Formula & Symmetry & Case & expt. & Theory & Remark & Result \\
\hline
polar orthorhombic ZrO$_{2}$(100) & - & thickness t = 10.5 Å & ZrO2 (phase not stated): electron affinity = 2.5 eV & PBE0@PBE & doubtful: a label or description may not fit the structure that was computed & electron affinity 2.7 eV \\
HfTaSe4 & - & sheet, under -3% of biaxial strain in its plane & - & RPBE & - & density of states within about 0.4 eV of the Fermi energy 0.363 states/eV per atom \\
orthorhombic ordered ThSi$_{0.5}$Ge$_{0.5}$ & #26 & - & - & DFT-r2SCAN & - & cell volume per atom 25 Å3/atom \\
rhombohedral MoSeTe & #160 & ultrathin sheet, thickness of 3 layers & - & DFT-r2SCAN & doubtful: the gap is so narrow that the bands may be crossed or inverted & theoretical lowest direct band-gap energy E$_{dir}$ 0.067 eV \\
hexagonal YSi$_{2}$(11$\bar{2}$0) & #191 & thickness t = 6.1 Å & - & DFT-PBEsol & - & surface energy 0.8 J m-2 \\
HfTiGeSiO8 & Pm & - & - & revPBE & - & orientationally averaged effective hole mass (harmonic average) 1.727 m₀ \\
zinc-blende BP(110) & #216 & thickness t = 9.6 Å & - & DFT-PBE & - & electron affinity 5.1 eV \\
monoclinic Mo$_{6}$C$_{5}$(110) & #12 & thickness t = 8.9 Å & - & DFT-PBE & - & ⟨d$_{NN}$⟩ 2.012 Å; film thickness (nucleus to nucleus) 7.470 Å; shortest interatomic contact 1.949 Å \\
rhombohedral ScAlCTe & #160 & - & - & HSE03 & - & theoretical lowest direct band-gap energy E$_{dir}$ 1.413 eV \\
rutile GeO$_{2}$ & #136 & - & formation enthalpy = -580.1 kJ/mol (298.15 K) & DFT-PBEsol & - & ΔH$_{f}$ -1.8 eV atom⁻¹ \\
beta-SbO2 & C2/c & (001) surface, 6.5 Å film & - & DFT-PBEsol & - & film thickness (nucleus to nucleus) 5.585 Å \\
MoS$_{2}$ & - & ultrathin sheet & - & DFT-PBE & - & electron affinity 4.2 eV \\
phenacite-type Ge$_{3}$N$_{4}$(0001) & - & thickness t = 4.6 Å & - & DFT-PBE & - & ionization potential 6.0 eV \\
orthorhombic Ga$_{3}$P$_{2}$As & #44 & - & - & PET-OMat-S (machine-learned potential) & - & cell volume per atom 22 Å3/atom \\
tetragonal MgLiNiIn & #119 & - & - & DFT-PBE & - & theoretical density 5.322 g cm⁻³; ⟨d$_{NN}$⟩ 2.748 Å; average bond length from Ni to its 8 closest atoms 2.748 Å; average bond length from Li to its 8 closest atoms 2.748 Å \\
tetragonal ScMn$_{2}$AlC & #123 & - & - & DFT-PBEsol & doubtful: the cell and its end members may not have kept one structure & enthalpy of mixing ΔH$_{mix}$ from the Pm$\bar{3}$m end members Mn$_{3}$AlC and Sc$_{3}$AlC 149.8 meV/atom \\